At the r2SCAN+D4 level, Ba2CuTeO6 (space group No. 12) (remark: in its own antiferromagnetic order) shows a net magnetic moment μ of 0.00 Bohr magnetons per atom.

According to BLYP, GdIr2 (space group Fd-3m) has a net magnetic moment μ of 2.33 Bohr magnetons per atom. Experiment gives it a saturation moment per atom of 2.28 μB (cubic Laves).

According to r2SCANh, Fe3Al2Si4 (space group No. 63) has a net magnetic moment μ of 0.00 Bohr magnetons per atom.

According to r2SCAN+D4, Cs2KMnF6 (space group Fm-3m) has a net magnetic moment μ of 0.40 Bohr magnetons per atom.

At the optB88-vdW level, CeB6 (space group No. 221) (remark: in its own antiferromagnetic order) shows a net magnetic moment μ of 0.00 Bohr magnetons per atom.

According to r2SCANh, manganosite (MnO) (remark: in its own antiferromagnetic order) has a net magnetic moment μ of 0.00 Bohr magnetons per atom.

At the RPBE level, NaVSi2O6 pyroxene (remark: in its own antiferromagnetic order) shows a net magnetic moment μ of 0.00 Bohr magnetons per atom.

At the BLYP level, AlB2-type MnB2 (remark: in its own antiferromagnetic order) shows a net magnetic moment μ of 0.00 Bohr magnetons per atom. As measured, it has a saturation moment per atom of 0.19 μB (per Mn atom, corrected for Mn3B4 impurity).

According to PBEsol, cubic Cs2NaFeCl6 (remark: in its own antiferromagnetic order) has a net magnetic moment μ of 0.00 Bohr magnetons per atom.

At the PBE+U level, perovskite KCoF3 (remark: in its own antiferromagnetic order) shows a net magnetic moment μ of 0.00 Bohr magnetons per atom.

According to optB88-vdW, lacunar spinel GaV4Se8 (space group No. 216) has a net magnetic moment μ of 0.38 Bohr magnetons per atom. When GaV4Se8 (rhombohedral lacunar spinel, R3m) is measured, the saturation moment per atom is 0.06462 μB (single crystal, in a saturating field, SQUID magnetometry).

At the B3LYP level, L21 Rh2MnGe shows a net magnetic moment μ of 1.26 Bohr magnetons per atom. Measurements on it find a saturation moment per atom of 1.16 μB (L2_1 Heusler).

At the AM05 level, scacchite (MnCl2) (space group No. 166) (remark: it relaxed far from the starting structure; in its own antiferromagnetic order) shows a net magnetic moment μ of 0.00 Bohr magnetons per atom.

At the HSEsol level, Heusler Pd2TiIn shows a net magnetic moment μ of 0.17 Bohr magnetons per atom.

At the revPBE level, delafossite CuFeO2 (space group No. 166) (remark: in its own antiferromagnetic order) shows a net magnetic moment μ of 0.00 Bohr magnetons per atom. In experiments on it, the saturation moment per atom is 1.25 μB (delafossite, rhombohedral, powder, in a saturating field, 8 K, pulsed-field magnetization).

According to revTPSS, Mn3O4 (space group I41/amd) (remark: in its own antiferromagnetic order) has a net magnetic moment μ of 0.00 Bohr magnetons per atom. In the lab, it shows a saturation moment per atom of 0.264 μB (body-centred tetragonal, 0 K).